DFT results

DFT (PBE) run on monoclinic yttrium scandium indium nitride (YSc4InN6) (space group C2) finished: hole effective mass mh* harmonically averaged over directions = 0.455 m0, arithmetic mean of the Voigt and Reuss shear moduli = 124.8 GPa, Young's modulus (Voigt–Reuss–Hill average) = 304.7 GPa
DFT (PBE) run on trigonal ordered Sc0.5Al0.5N (space group P3m1), P = 9 GPa (remark: without LO-TO splitting) finished: maximum zone-center phonon frequency (no LO-TO splitting) = 690 1/cm
DFT (PBEsol) run on rhombohedral ordered In0.8Al0.2N (space group R3m) finished: volume per atom = 14.5 Å3/atom
GW (G0W0 from PBE) run on HfZrO4 (space group Cmmm) finished: calculated band gap = 5.38 eV
GFN1-xTB (tight binding) run on trigonal aluminum indium gallium arsenide (Al2InGa3As6) (space group P31m), (0001)-plane biaxial strain: +1.6% finished: energy relative to the unstrained structure = 4.515 meV/atom, average in-plane normal stress (+ tensile, − compressive) = 1.815 GPa
DFT (PBE) run on NaLaTi2O6 (space group Amm2), +5.4% shear strain between [010] and [001] finished: nearest-neighbor distance averaged over all atoms = 2.028 Å, minimum first-shell coordination distance d_min of Ti = 1.844 Å, maximum distance from Ti to its first-shell neighbors = 2.188 Å
SevenNet-l3i5 (machine-learned potential) run on Pb2ZrSnO6 (space group Amm2) (remark: without LO-TO splitting) finished: maximum zone-center phonon frequency (no LO-TO splitting) = 673 1/cm
PET-OMAD-S (machine-learned potential) run on AuPdIn (space group F-43m) finished: formation energy from the elements = -0.11 eV/atom
WC run on orthorhombic ordered Ge0.25Si0.75 (space group Pmma) finished: calculated direct gap Eg,dir = 0.547 eV
DFT (PBE) run on rhombohedral EuCO3 (space group R3m), P = 6 GPa finished: lattice parameter along the a axis = 5.078 Å, c = 7.993 Å, theoretical density = 5.915 g/cm^3, nearest-neighbor distance averaged over all atoms = 1.539 Å, minimum first-shell coordination distance d_min of C = 1.296 Å, maximum distance from C to its first-shell neighbors = 1.296 Å
BLYP run on orthorhombic barium yttrium tantalum fluoride (Ba2YTaF12) (space group C222) finished: calculated band gap = 4.80 eV
r²SCAN+rVV10 run on monoclinic Ti2Ni2GeSi3 (space group Pm) finished: D(E) averaged from about 0.2 eV below to about 0.2 eV above EF = 0.579 states/eV per atom
MACE-MPA-0 (machine-learned potential) run on rhombohedral Zn2SnGeO6 (space group R3) finished: compression modulus = 148 GPa
DFT (PBEsol) run on orthorhombic lead bismuth tantalum oxide (Pb2BiTaO6) (space group Amm2) finished: volume per atom = 16.6 Å3/atom
PET-OMat-S (machine-learned potential) run on scheelite-type YCrO4 finished: volume per atom = 12.1 Å3/atom [experiment: YCrO4 (I41/amd): volume 13.17 Å³/atom (diffraction)]
DFT (PBEsol) run on alpha-CsCl (space group Pm-3m), +1.5% biaxial strain in the (001) plane, other dimensions held finished: nearest-neighbor distance averaged over all atoms = 3.561 Å, minimum first-shell coordination distance d_min of Cl = 3.561 Å, maximum distance from Cl to its first-shell neighbors = 3.561 Å
HSE06@PBE run on tetragonal barium calcium tungsten oxide (Ba2CaWO6) (space group I4/m), under biaxial strain of +2.4% in the (110) plane, other dimensions fixed finished: calculated band gap = 4.63 eV [experiment: unstrained Ba2CaWO6 (I4/m): band gap 3.6 eV (powder, diffuse reflectance)]
DFT (PBEsol) run on CsCl-type CsI (space group Pm-3m) finished: arithmetic mean of the Voigt and Reuss shear moduli = 7.95 GPa, Young's modulus (Voigt–Reuss–Hill average) = 19.78 GPa, elastic stiffness c11 = 25.02 GPa, elastic stiffness c12 = 6.82 GPa, elastic stiffness c44 = 7.27 GPa [experiment: shear modulus 7.2 GPa, Young's modulus 18 GPa (cubic, 293 K, polycrystal average from single-crystal data), C11 24.6 GPa (B2, single crystal, 298 K), C12 6.7 GPa (single crystal, 298 K, adiabatic), C44 6.2 GPa (cesium chloride, single crystal)]
r2SCAN meta-GGA run on cubic perovskite BaSnO3 finished: lattice parameter along the a axis = 4.135 Å, theoretical density = 7.139 g/cm^3, nearest-neighbor distance averaged over all atoms = 2.239 Å, minimum first-shell coordination distance d_min of O = 2.068 Å, maximum distance from O to its first-shell neighbors = 2.068 Å [experiment: a = 4.117 Å (cubic), density 7.24 g/cm³]
DFT-LDA run on tetragonal cadmium copper phosphide (Cd3Cu3P4) (space group P-42m) finished: volume per atom = 18.1 Å3/atom
r2SCAN meta-GGA run on anatase-type ZrO2, (110)-plane biaxial strain: -3% finished: average electron effective mass = 0.62 m0
r2SCAN meta-GGA run on NiCu7In4 (space group P-3m1) finished: volume per atom = 14.6 Å3/atom
SCAN run on willemite-II Si3N4 (space group I-43d) finished: calculated band gap = 4.72 eV [experiment: Si3N4 (amorphous): band gap 5.0 eV (298 K)]
DFT-LDA run on hexagonal ordered SrBr1.5I0.5 (space group P-6m2), under biaxial strain of +2.25% in the (10-10) plane, other dimensions fixed (remark: doubtful) finished: energy relative to the unstrained structure = 7.765 meV/atom